Relaxed structures from a DFT study of C on O's site in ZrO2 (P21/c)

They can include metastable forms and reference structures, such as a clean host or a free molecule. Learned potentials proposed many of the starting structures, and made any amorphous part.

A periodic cell (CO47Zr24, charge +6), relaxed in r2SCAN with forces of up to 0.21 eV/Å left:
72
Lattice="6.0144 -5.2253 -5.2696 6.0144 5.2253 -5.2696 3.4302 0 10.5104" pbc="T T T"
O 8.516 0.77 -7.095
Zr 10.242 -0.242 -6.811
Zr 7.284 -2.679 -6.37
Zr 7.377 2.319 -6.429
O 9.076 -1.76 -6.095
O 10.967 1.192 -5.326
O 6.308 -1.34 -5.177
O 11.4 -1.312 -5.162
O 6.315 4.023 -5.225
O 8.09 1.677 -4.446
Zr 9.856 -2.375 -4.187
Zr 9.868 2.592 -4.111
Zr 6.916 0.217 -3.791
Zr 6.884 -4.954 -3.686
Zr 12.115 0.138 -3.725
O 8.466 -1.068 -3.402
O 4.692 -0.618 -3.204
C 4.101 0.622 -3.112
O 5.114 1.513 -2.774
O 5.433 -3.662 -2.682
O 10.509 1.217 -2.723
O 10.912 -1.354 -2.565
O 5.885 3.956 -2.579
O 3.009 0.617 -2.195
O 7.784 -4.257 -1.948
O 7.54 0.825 -1.903
O 12.902 0.922 -1.851
Zr 14.559 -0.234 -1.576
Zr 9.32 -0.23 -1.528
Zr 6.506 2.401 -1.081
Zr 6.523 -2.896 -0.957
O 3.129 -1.97 -0.894
O 8.208 3.499 -0.896
O 8.108 -1.66 -0.703
Zr 3.561 -0.128 -0.341
O 10.059 1.228 -0.153
O 4.976 1.291 -0.053
O 10.534 -1.327 0.073
O 5.318 -1.307 0.183
O 2.285 1.404 0.423
O 7.364 -3.654 0.74
O 7.306 1.659 0.734
O 12.317 1.813 0.868
Zr 8.981 -2.375 1.109
Zr 8.976 2.751 1.063
Zr 6.136 0.185 1.544
Zr 11.182 0.176 1.494
O 2.751 -0.818 1.554
O 12.945 -0.91 1.771
O 7.743 -0.989 1.913
O 7.803 4.259 1.862
O 4.483 1.325 2.477
O 9.629 1.322 2.481
O 9.782 -3.902 2.553
O 10.095 -1.323 2.7
O 10.201 3.889 2.688
O 4.914 -1.423 2.76
O 6.818 0.938 3.414
Zr 3.426 -0.232 3.682
Zr 8.496 -0.174 3.753
Zr 5.574 2.449 4.016
Zr 5.605 -2.858 4.136
O 7.3 3.482 4.473
O 7.26 -1.632 4.559
O 9.256 1.279 5.12
O 9.192 -3.916 5.186
O 4.197 1.271 5.155
O 4.493 -1.296 5.341
O 6.896 1.066 6.221
Zr 8.23 2.993 6.237
Zr 8.056 -2.505 6.25
Zr 5.003 0.12 6.697

A periodic cell (CO47Zr24, charge +5, atomic moments summing to 0.7 μB), relaxed in r2SCAN with forces of up to 0.15 eV/Å left:
72
Lattice="6.0144 -5.2253 -5.2696 6.0144 5.2253 -5.2696 3.4302 0 10.5104" pbc="T T T"
O 8.502 0.905 -7.088
Zr 10.184 -0.202 -6.766
O 9.028 -1.734 -5.985
O 10.911 1.257 -5.342
O 11.453 -1.251 -5.176
O 6.2 3.907 -5.158
O 6.488 -1.498 -4.531
O 8.123 1.811 -4.461
O 7.969 -3.204 -4.15
Zr 10.063 -2.418 -4.202
C 7.46 -2.047 -3.689
Zr 12.064 0.224 -3.707
Zr 6.899 0.518 -3.743
O 8.407 -1.108 -3.419
O 5.356 -3.734 -2.697
O 10.442 1.341 -2.743
O 5.337 1.383 -2.72
O 10.882 -1.302 -2.554
O 5.779 3.937 -2.53
O 7.656 0.855 -1.851
O 7.641 -4.476 -1.783
O 12.835 0.911 -1.838
O 2.446 0.891 -1.739
Zr 14.537 -0.238 -1.567
Zr 4.101 -0.14 -1.47
Zr 9.398 -0.188 -1.441
Zr 6.53 2.451 -1.109
Zr 6.566 -2.952 -1.021
O 8.285 3.448 -0.898
O 8.213 -1.754 -0.833
O 3.025 -1.723 -0.832
O 5.425 -1.247 -0.098
O 4.882 1.314 -0.111
O 10.032 1.26 -0.127
O 10.521 -1.284 0.137
O 12.277 1.695 0.747
O 7.256 -3.512 0.824
O 7.211 1.777 0.776
Zr 3.869 -2.363 1.037
Zr 8.962 -2.404 1.105
Zr 8.964 2.851 1.062
Zr 6.05 0.211 1.437
Zr 11.125 0.194 1.548
Zr 0.835 0.093 1.592
O 2.674 -0.754 1.688
O 7.783 -0.831 1.731
O 12.875 -0.88 1.846
O 7.771 4.338 1.815
O 9.663 -3.884 2.467
O 4.471 1.357 2.49
O 9.588 1.375 2.488
O 4.996 -1.349 2.634
O 10.138 3.905 2.693
O 10.05 -1.315 2.839
O 6.729 0.905 3.364
Zr 8.391 -0.105 3.62
Zr 3.421 -0.204 3.684
Zr 5.575 -2.833 4.079
Zr 10.713 -2.82 4.063
Zr 10.739 2.431 4.098
Zr 5.569 2.413 4.153
O 7.491 -1.757 4.439
O 7.293 3.505 4.444
O 9.278 -3.977 5.146
O 9.205 1.179 5.117
O 4.035 1.254 5.136
O 4.596 -1.269 5.326
O 6.371 1.681 6.045
Zr 7.915 -2.581 6.298
Zr 8.008 2.867 6.339
Zr 5.174 0.194 6.734
O 7.194 -0.875 7.152

A periodic cell (CO47Zr24, charge +1, atomic moments summing to 0.6 μB), relaxed in r2SCAN with forces of up to 0.51 eV/Å left:
72
Lattice="6.0144 -5.2253 -5.2696 6.0144 5.2253 -5.2696 3.4302 0 10.5104" pbc="T T T"
O 8.494 0.857 -7.075
Zr 10.207 -0.267 -6.791
Zr 7.329 -2.831 -6.367
Zr 7.338 2.389 -6.364
O 9.065 -1.773 -6.077
O 10.803 1.231 -5.345
O 6.253 -1.273 -5.15
O 11.401 -1.288 -5.162
O 6.252 3.988 -5.134
O 8.109 -3.513 -4.481
O 8.049 1.78 -4.382
Zr 9.844 -2.424 -4.155
Zr 9.769 2.862 -4.125
Zr 6.887 -4.964 -3.741
Zr 6.903 0.193 -3.736
Zr 12.061 0.193 -3.747
O 8.66 -0.861 -3.476
O 5.308 -3.92 -2.722
O 10.444 1.314 -2.723
O 5.357 1.355 -2.743
O 10.993 -1.357 -2.536
O 5.772 -1.343 -2.536
O 5.83 3.908 -2.5
O 12.797 0.842 -1.823
O 2.496 0.871 -1.816
C 8.075 -3.686 -1.737
O 7.627 0.731 -1.727
Zr 9.445 -0.19 -1.601
Zr 4.223 -0.178 -1.527
Zr 14.543 -0.228 -1.54
O 8.341 -2.412 -1.182
Zr 6.193 -2.82 -1.105
Zr 6.498 2.401 -1.106
O 3.064 -1.742 -0.787
O 8.21 3.525 -0.832
O 4.913 1.283 -0.129
O 10.059 1.263 -0.133
O 10.396 -1.284 0.055
O 5.353 -1.233 0.124
O 7.138 -3.45 0.823
O 12.385 1.719 0.804
O 7.239 1.774 0.81
Zr 8.951 -2.508 1.102
Zr 8.977 2.836 1.092
Zr 6.095 0.222 1.497
Zr 11.169 0.196 1.498
O 7.832 -0.882 1.691
O 12.906 -0.899 1.795
O 7.8 4.374 1.793
O 2.578 -0.83 1.897
O 9.605 -3.896 2.513
O 4.576 1.337 2.501
O 9.624 1.334 2.491
O 4.986 -1.371 2.72
O 10.116 -1.373 2.715
O 10.107 3.869 2.744
O 6.839 0.84 3.437
Zr 3.472 -0.23 3.749
Zr 8.561 -0.224 3.7
Zr 5.629 -2.847 4.157
Zr 5.648 2.368 4.152
O 7.371 -1.761 4.41
O 7.356 3.473 4.432
O 9.189 -3.952 5.146
O 9.204 1.259 5.123
O 4.115 1.223 5.195
O 4.564 -1.301 5.384
O 6.398 1.736 6.074
Zr 8.079 -2.392 6.33
Zr 8.118 2.833 6.358
Zr 5.205 0.203 6.786
O 6.916 -0.876 7.064

A periodic cell (CO47Zr24, charge +1, atomic moments summing to 0.6 μB), relaxed in r2SCAN with forces of up to 0.40 eV/Å left:
72
Lattice="6.0144 -5.2253 -5.2696 6.0144 5.2253 -5.2696 3.4302 0 10.5104" pbc="T T T"
O 8.588 0.95 -7.115
Zr 10.29 -0.209 -6.781
Zr 7.32 -2.804 -6.38
Zr 7.347 2.411 -6.395
O 9.026 -1.708 -6.095
O 10.842 1.359 -5.376
O 6.231 -1.254 -5.176
O 11.312 -1.348 -5.202
O 6.218 3.961 -5.201
O 8.028 -3.481 -4.409
O 8.045 1.809 -4.431
Zr 9.775 -2.411 -4.172
Zr 9.786 2.851 -4.131
Zr 12.062 0.127 -3.865
Zr 6.896 0.244 -3.764
O 8.625 -0.845 -3.497
O 10.456 1.34 -2.782
O 5.314 1.375 -2.762
O 5.514 -3.862 -2.736
O 10.954 -1.357 -2.574
O 5.767 -1.288 -2.566
O 5.853 3.913 -2.534
O 12.856 0.95 -1.98
O 7.622 0.831 -1.833
O 2.492 0.91 -1.827
Zr 9.393 -0.195 -1.59
Zr 14.517 -0.21 -1.613
Zr 4.194 -0.175 -1.54
Zr 6.375 -2.662 -1.138
Zr 6.477 2.387 -1.127
O 8.228 -1.774 -0.892
O 8.284 3.357 -0.895
O 3.013 -1.654 -0.751
C 7.394 -4.599 -0.39
O 4.877 1.252 -0.114
O 10.095 1.262 -0.15
O 5.387 -1.272 0.104
O 10.564 -1.246 0.076
O 7.407 -3.619 0.622
O 12.442 1.708 0.729
O 7.229 1.71 0.779
Zr 9.072 -2.316 1.065
Zr 8.972 2.793 1.063
Zr 0.823 0.153 1.409
Zr 6.027 0.232 1.516
Zr 11.245 0.249 1.498
O 7.747 -0.942 1.781
O 12.963 -0.857 1.818
O 7.759 4.265 1.803
O 2.566 -0.751 1.928
O 9.625 -3.843 2.461
O 4.436 1.324 2.526
O 9.651 1.338 2.473
O 4.945 -1.35 2.726
O 10.129 -1.309 2.71
O 10.106 3.895 2.711
O 6.82 0.906 3.387
Zr 8.531 -0.209 3.692
Zr 3.407 -0.233 3.814
Zr 5.629 -2.858 4.091
Zr 5.624 2.404 4.113
O 7.329 -1.693 4.434
O 7.311 3.54 4.44
O 9.162 -3.952 5.083
O 4.076 1.294 5.135
O 9.195 1.285 5.094
O 4.525 -1.255 5.357
O 6.384 1.735 6.042
Zr 8.098 -2.366 6.308
Zr 8.08 2.835 6.334
Zr 5.179 0.229 6.769
O 6.875 -0.9 7.076
